Computed values

We ran HSE06 hybrid DFT on monoclinic SnSi₅P₈ (Pm) (remark: doubtful: the cells may differ in a second way, such as a distortion that only some of them made, so their differences needn't come from the stated change) and found that its calculated Eg^dir is 0.623 eV. We ran HSE03 on InAlN2 (Pmc21) (-1.6% biaxial strain in the (010) plane) and found that its calculated Eg^dir is 2.357 eV. In the lab, Al0.5In0.5N (alloy, wurtzite, P63mc) shows an optical gap of 2.56 eV (film, sputtered on sapphire, degenerate n-type 10^20-10^21 cm-3, Burstein-Moss shifted). We ran AK13 on CsK2TlCl4 (P2/m) and found that its calculated Eg^dir is 6.198 eV. When triclinic NBrCl (P1̄) (under biaxial strain of +1.6% in the (100) plane) is calculated with GW (G₀W₀@HSE06), the calculated Eg^dir is 5.083 eV. When trigonal BiTeF (P3m1) is calculated with DFT-LDA (remark: doubtful: it relaxed to a cell whose proportions differ from the given one's by over 8%), the calculated Eg^dir is 1.228 eV. When orthorhombic Ag₃PS₄ (silver thiophosphate) (Pmn2₁) is calculated with HISS, the calculated Eg^dir is 2.822 eV. In experiments on it, the band gap is 2.43 eV (powder, diffuse reflectance). When tetragonal RbNaZnO₂ (I4mm) is calculated with evGW0@r²SCAN, the calculated Eg^dir is 4.115 eV. When CaSbO2Cl (P21/m) is calculated with GW (G₀W₀@HSE06), the calculated Eg^dir is 5.884 eV. We ran HSE06 hybrid DFT on tetragonal CsMgSb (P4/nmm) and found that its calculated Eg^dir is 1.402 eV and its hole eff. mass (directional harmonic avg.) is 0.514 m₀. We ran SCAN on tetragonal CaAgN (P4₂/mmc) and found that its calculated Eg^dir is 0.560 eV. When hexagonal SiSn (P6₃mc) (under biaxial strain of +2% in the (0001) plane) is calculated with MS-PBEl, the calculated Eg^dir is 0.275 eV. When Al3BN2As2 (Cm) is calculated with HSE06 hybrid DFT, the calculated Eg^dir is 0.648 eV. We ran HSE06 hybrid DFT on rhombohedral Mg₂SSe (R3̄m) (under biaxial strain of +1% in the (0001) plane) and found that its calculated Eg^dir is 3.685 eV, its E(ε) − E(0) is 1.732 meV atom⁻¹ and its average in-plane normal stress (+ tensile, − compressive) is 1.561 GPa. When KAlSe2 (C2) is calculated with r2SCAN meta-GGA, the calculated Eg^dir is 3.367 eV. When tetragonal Sr₄Sb₂O (I4mm) (+2.4% biaxial (001) strain at constant perpendicular cell length) is calculated with HSE06 hybrid DFT, the calculated Eg^dir is 1.801 eV. When orthorhombic TiSiO₄ (titanium orthosilicate) (Cmmm) (applied [010]–[001] shear of +4.5%) is calculated with r2SCAN meta-GGA, the calculated Eg^dir is 1.471 eV. We ran HSE12s on half-Heusler TiIrAs and found that its calculated Eg^dir is 1.676 eV and its hole eff. mass (directional harmonic avg.) is 0.406 m₀. We ran PBE0 on rhombohedral In₆WO₁₂ (R3̄) (ε_[0001] = -3.6%, uniaxial) and found that its calculated Eg^dir is 4.578 eV. When orthorhombic YScIn₂N₄ (Pmm2) (ε_[001] = -1%, uniaxial) is calculated with rev-vdW-DF2, the calculated Eg^dir is 1.619 eV. We ran vdW-DF3-opt2 on orthorhombic B₄PAsSb₂ (Amm2) (under biaxial strain of +1.5% in the (010) plane) and found that its calculated Eg^dir is 0.679 eV. We ran B1WC on trigonal LiInAs (P3̄m1) (in the unit cell of LiInP) and found that its calculated Eg^dir is 1.303 eV. When orthorhombic HfTi₂SiO₈ (Cmm2) (pressurized to 6 GPa) is calculated with DFT (PBEsol), the calculated Eg^dir is 1.722 eV. When monoclinic ScInTe₃ (P2₁/m) is calculated with PBEsol+SOC, the calculated Eg^dir is 0.282 eV. When tetragonal LiAgGa₂S₄ (I4̄2m) (+2.4% biaxial (001) strain at constant perpendicular cell length) is calculated with HISS, the calculated Eg^dir is 2.936 eV, the E(ε) − E(0) is 10.29 meV atom⁻¹ and the average in-plane normal stress (+ tensile, − compressive) is 3.193 GPa.